formula  symmetry  theory  remark  result  measured
Al1 Pt4 Sc1  I4/mmm, tetragonal  the RPA on formation and cohesion (on r2SCAN's orbitals)  -  formation energy E_f at the RPA level -1.10 eV atom⁻¹; atomisation energy per atom within the random phase approximation (RPA) 6.02 eV atom⁻¹  -
BaB3C2N  C2  the RPA on formation and cohesion (on r2SCAN's orbitals)  -  formation energy E_f at the RPA level -0.64 eV atom⁻¹; atomisation energy per atom within the random phase approximation (RPA) 6.00 eV atom⁻¹  -
Ge3 Hf3 Nb2  P63/mcm, hexagonal  the RPA on formation and cohesion (on r2SCAN's orbitals)  -  formation energy E_f at the RPA level -0.69 eV atom⁻¹; atomisation energy per atom within the random phase approximation (RPA) 6.26 eV atom⁻¹  -
Cs1 Sb1  P21/c, monoclinic  the RPA on formation and cohesion (on r2SCAN's orbitals)  -  formation energy E_f at the RPA level -0.58 eV atom⁻¹  -
ferroselite (FeSe2)  -  the RPA on formation and cohesion (on r2SCAN's orbitals)  -  formation energy E_f at the RPA level -0.42 eV atom⁻¹; atomisation energy per atom within the random phase approximation (RPA) 3.41 eV atom⁻¹  formation enthalpy -109 kJ/mol (give or take 0.052, at 298 K)
B2 Mo2 O9  P21/c, monoclinic  the RPA on formation and cohesion (on r2SCAN's orbitals)  -  formation energy E_f at the RPA level -2.11 eV atom⁻¹; atomisation energy per atom within the random phase approximation (RPA) 5.64 eV atom⁻¹  -
Ir1 Si1 V6  Pm-3, cubic  the RPA on formation and cohesion (on r2SCAN's orbitals)  -  formation energy E_f at the RPA level -0.46 eV atom⁻¹  -
F6 Hf1 Sn1  R-3, rhombohedral  the RPA on formation and cohesion (on r2SCAN's orbitals)  from white Sn  formation energy E_f at the RPA level -3.26 eV atom⁻¹  -